We ran optB88-vdW on ZnGa2GeN4 in No. 25 and found that its calculated electronic band gap is 0.5 eV. Experimentally, ZnGa2GeN4 (alloy, P63mc) has a band gap of 3.02 eV.
When InGaAl2Sb4 in No. 115 is calculated with r2SCANh, the calculated electronic band gap is 1.3 eV.
When rutile GeO2 in P42/mnm (+0.8% uniaxial strain along [001]) is calculated with DFT (LDA), the calculated electronic band gap is 1.2 eV. Experiment gives unstrained GeO2 (rutile, P42/mnm) a band gap of 4.68 eV (10 K, optical absorption).
When YAgNiB2C in No. 119 is calculated with LAK, the calculated electronic band gap is 0.0 eV.
We ran DFT-HSE06 on Ti3Ag4 in No. 139 and found that its calculated electronic band gap is 0.0 eV.
When VMnGa in I4mm is calculated with DFT-HSE06, the calculated electronic band gap is 0.0 eV.
When magnesium metastannate (MgSnO3) in No. 12 is calculated with r2SCANh, the calculated electronic band gap is 3.7 eV. Experiment gives MgSnO3 (phase not stated) an optical gap of 3.38 eV (film, direct allowed, spray-deposited from 1:1 Mg:Sn solution, annealed at 500 C, Tauc plot).
We ran DFT-HSE06 on BaOsO3 in No. 221 and found that its calculated electronic band gap is 0.0 eV. Measurements on it find a band gap of 0 eV (a metal, no gap).
When Zr3SiO8 in No. 121 is calculated with DFT-HSE06, the calculated electronic band gap is 5.7 eV.
When W5GeSi4 in No. 123 is calculated with TM, the calculated electronic band gap is 0.0 eV.
When Ti2Mo in No. 12 is calculated with vdW-DF-cx, the calculated electronic band gap is 0.0 eV.
When MgZn3Se4 in No. 156 (lattice fixed to that of MgZn3S4) is calculated with revM11, the calculated electronic band gap is 7.9 eV.
We ran DFT-PBEsol on CaAl2C2 in P-3m1 and found that its calculated electronic band gap is 0.7 eV.
When WMo2STe5 in No. 8 is calculated with DD-r2SCANH, the calculated electronic band gap is 1.2 eV.
We ran M06-2X on MgCdZn2O4 in I-4m2 and found that its calculated electronic band gap is 5.6 eV.
When V2SSe2Te in No. 156 is calculated with r2SCAN+D3(BJ), the calculated electronic band gap is 0.0 eV.
When Zr2CSn in No. 166 (lattice fixed to that of Ti2CSn) is calculated with DFT-HSE06, the calculated electronic band gap is 0.0 eV.
When La5Ag in No. 123 is calculated with DFT-HSE06, the calculated electronic band gap is 0.0 eV.
We ran LAK on CsRbBi2S4 in No. 5 and found that its calculated electronic band gap is 2.1 eV.
When Sr4BaS5 in No. 139 is calculated with DFT-HSE06, the calculated electronic band gap is 3.3 eV.
When CsRbSn2O3 in R-3m (at 1.5 GPa) is calculated with DFT-HSE06, the calculated electronic band gap is 1.6 eV.
When CsRbSb2F8 in No. 5 is calculated with PBE0, the calculated electronic band gap is 6.4 eV.
We ran DD-RSH-CAM on chalcopyrite ZnGeP2 in I-42d (-1.5% biaxial strain in the (001) plane, other dimensions held) and found that its calculated electronic band gap is 1.8 eV. Experimentally, unstrained ZnGeP2 (I-42d) has a band gap of 2.2 eV.
When Li2TlCl3 in Immm is calculated with r2SCAN+SOC, the calculated electronic band gap is 3.7 eV.
When Ba4N2FI in No. 166 (lattice fixed to that of Ba4N2FBr) is calculated with r2SCAN-L, the calculated electronic band gap is 1.0 eV.
We ran DFT-HSE06 on Cs2TaOCl5 in No. 107 and found that its calculated electronic band gap is 4.1 eV.
We ran DFT-PBEsol on BaRh3Al2 in P6/mmm and found that its calculated electronic band gap is 0.0 eV.
When Na3GaI4 in No. 139 is calculated with DFT-HSE06, the calculated electronic band gap is 2.7 eV.
When gold difluoride (AuF2) in No. 64 (ε_[001] = +2%, uniaxial) is calculated with optB88-vdW, the calculated electronic band gap is 0.0 eV.
When Ge2STe in No. 160 (at 2 GPa) is calculated with rVV10, the calculated electronic band gap is 0.6 eV.
When AuSbSn in F-43m is calculated with LAK, the calculated electronic band gap is 0.0 eV.
When rock-salt MgSe in Fm-3m (-3% uniaxial strain along [111]) is calculated with DFT-HSE06, the calculated electronic band gap is 2.4 eV. Experimentally, unstrained MgSe (zinc blende, F-43m) has a band gap of 4.05 eV (300 K).